DFT results

According to WC, cubic potassium sodium oxide (KNaO) (space group F-43m, #216) has a calculated min. direct gap of 2.155 eV. According to GW (G0W0 from PBE), monoclinic ordered Ge₀.₂₅Si₀.₇₅O₂ (space group C2/m, #12) has a calculated min. direct gap of 6.156 eV. According to PBE0@PBE, CdPO3 (space group R3) (+2.4% uniaxial strain along [0001], other dimensions held) has a calculated min. direct gap of 3.272 eV. At the hybrid DFT (HSE06) level, SrBF4I (space group F-43m) shows a calculated min. direct gap of 5.877 eV. At the PBE0@PBE level, trigonal AlBN₂ (space group P3m1, #156) (uniaxial ε_[0001] = +2.4%, ε⊥ = 0) shows a calculated min. direct gap of 6.796 eV. According to DFT (LDA), cubic TiSrO₃ has a calculated min. direct gap of 2.177 eV. Experimentally, TiSrO3 (Pm-3m) has a smallest direct gap of 3.75 eV (cubic perovskite, Γ-Γ). At the PBE0@PBE level, CaAl2Si2-type Cd₂BaAs₂ (space group P-3m1, #164) (remark: doubtful: differences from other cells or methods may come from unequal k-meshes, smearings or other settings) shows a calculated min. direct gap of 1.274 eV. In experiments on it, the band gap is 0.73 eV (powder, photoluminescence). According to PBE0@PBE, wurtzite GaP (space group P6₃mc, #186) (+0.8% uniaxial strain parallel to [11-20]) has a calculated min. direct gap of 2.736 eV. In experiments on GaP (P63mc), the band gap is 2.19 eV (nanostructure, film, 10 K, photoluminescence excitation).